Computed values

Formula  Space group  Case  experiment  Theory  Remark  Result
AgGaTe2  I-42d  -  -  DFT-r2SCAN  without LO-TO splitting  highest phonon wavenumber at q = 0 (without LO–TO splitting) 201 cm⁻¹
Y2AsTe  No. 166  -  -  DFT-HSE06  -  computed band gap 0.00 eV
Mg3ZrRh4  R-3m  -  -  DFT-r2SCAN  -  N(E) within ~0.2 eV of EF 0.393 states/eV per atom
NaGeP  P63mc  -  -  DFT-PBEsol  -  volume per atom 21.4 Å³/atom
wurtzite ZnTe  P63mc  at 0.5 GPa  ZnTe (P63mc): band gap = 2.3 eV (nanostructure, micro-photoluminescence of single nanowires at room temperature)  DFT-PBEsol  -  computed band gap 1.33 eV
HfK2H6  No. 189  (0001) biaxial strain, ε = +1.5%  -  rSCAN  -  total energy per atom referenced to zero strain 0.777 meV atom⁻¹; mean in-plane normal stress in the tension-positive convention 1.371 GPa
Sn3O2I2  No. 12  -  -  SCAN+rVV10  doubtful: it includes the strain energy of another functional's geometry  E_f -0.86 eV/atom
GaZrCa  No. 129  -  -  HSE12s+SOC  -  computed band gap 0.00 eV